Computed values

Compound  Symmetry  Case  Theory  Remark  Result  lab value
LiTiPt2  Fm-3m  -  r²SCAN  -  formation energy -0.89 eV per atom  -
Sr2HfSnO6  P4/mbm  -  MACE-MPA-0 (machine-learned potential)  -  formation energy -2.97 eV per atom  -
Al4Sb3P  P-43m  +1% uniaxial strain along [111]  PBEsol  -  lattice constant a 6.000 Å; density 3.877 g/cm³; mean distance to the nearest neighbour 2.521 Å; shortest distance from Al to its first shell of neighbours 2.441 Å; longest distance from Al to its first shell of neighbours 2.662 Å; mean transverse strain -0.220 %  -
LaCo4P12  Im-3, cubic  -  PBE  -  formation energy -0.59 eV per atom  -
RuPtCu2Al8  C2, monoclinic  (001) plane strained biaxially by +0.5%  SevenNet-l3i5 (machine-learned potential)  -  energy relative to the unstrained cell 0.251 meV/atom; mean in-plane stress, positive in tension 0.509 GPa  -
SrZrGaSb  Amm2, orthorhombic  -  PBE  -  formation energy -0.44 eV per atom  -
VCuBr2F  P2/m, monoclinic  under an applied pressure of 10 GPa  r²SCAN  -  longest distance from Cu to its first shell of neighbours 2.477 Å; change in volume -14.05 %  -
Y3Ni6Al2  Im-3m, cubic  -  PBE  -  lattice constant a 8.909 Å  a = 8.915 Å (diffraction)
CeRhIn5  P4/mmm, tetragonal  (001) plane strained biaxially by -3.6%  PW91  -  density of states within about 0.2 eV of the Fermi level 1.097 states/eV per atom; spin polarisation near the Fermi level 45.25 %; largest spin moment on one atom 0.521 μB  unstrained CeRhIn5 (P4/mmm): ordered moment = 0.75 μB (for Ce)
monoclinic InSe  -  -  r²SCAN+D3(BJ)  -  lowest optical phonon at the zone centre (negative if imaginary) 62.21 cm⁻¹  -
Zn6CN2Te  Pmn2_1, orthorhombic  (100) plane strained biaxially by +1.2%  PBE  -  lattice constant a 9.895 Å; lattice constant b 6.183 Å; lattice constant c 6.547 Å; density 4.643 g/cm³; mean distance to the nearest neighbour 1.981 Å; shortest distance from Zn to its first shell of neighbours 1.909 Å  -
Nb3HfO8  Immm, orthorhombic  -  MACE-MPA-0 (machine-learned potential)  -  formation energy -2.85 eV per atom  -
AlF3  Pm-3m  -  LDA  -  mean electron effective mass 0.56 electron masses  -
ordered ZnSe0.5Te0.5  P3m1, trigonal  -  LDA  -  lowest optical phonon at the zone centre (negative if imaginary) 43.73 cm⁻¹  -
AgCrTe2  R3m, rhombohedral  +3% (0001) biaxial strain, out-of-plane dimension fixed  LDA (VWN)  -  largest spin moment on one atom 3.153 μB  -
ReO3-type WO3  -  (001) plane strained biaxially by -0.75%  BLYP  -  energy relative to the unstrained cell 3.143 meV/atom; mean in-plane stress, positive in tension -4.740 GPa  -
δ-YH2  Fm-3m, cubic  -  LDA  -  elastic constant C44 72.67 GPa; Poisson's ratio (Hill average) 0.256; longitudinal speed of sound in a polycrystal 6.023 km/s; transverse speed of sound in a polycrystal 3.450 km/s; elastic Debye temperature 510.7 K  Debye temperature = 537 K
B4 MgO  -  [11-20] axis strained uniaxially by +1.6%  PBEsol  -  lattice constant a 3.329 Å; lattice constant c 4.875 Å; density 2.846 g/cm³; mean distance to the nearest neighbour 1.975 Å; shortest distance from O to its first shell of neighbours 1.975 Å; longest distance from O to its first shell of neighbours 2.001 Å  unstrained MgO (periclase, Fm-3m): density = 3.6 g/cm³ (specific gravity)
LuAl3O6  R3, rhombohedral  -  PBE+D3  -  mean electron effective mass 0.38 electron masses  -
ordered Si0.5Ge0.5  P3m1, trigonal  [0001] axis strained uniaxially by -1%  Tersoff (force field)  -  lowest optical phonon at the zone centre (negative if imaginary) 102.5 cm⁻¹  -
HfTi2SiO8  Pmmm, orthorhombic  -  SevenNet-l3i5 (machine-learned potential)  without LO-TO splitting  highest zone-center phonon frequency 863 cm⁻¹  -
Ba2OCl2  Cmmm, orthorhombic  -  PBEsol  -  theoretical band gap 2.95 eV  -
In3Ga3N4As2  Cm, monoclinic  +3% (001) biaxial strain, out-of-plane dimension fixed  PET-OMat-S (machine-learned potential)  -  energy relative to the unstrained cell 11.97 meV/atom; mean in-plane stress, positive in tension 2.532 GPa  -
1T-SnS2  -  (0001) plane strained biaxially by +1%  PBE+D3(BJ)  doubtful  theoretical band gap 1.04 eV  SnS2 (P-3m1): band gap = 2.1 eV (n-type)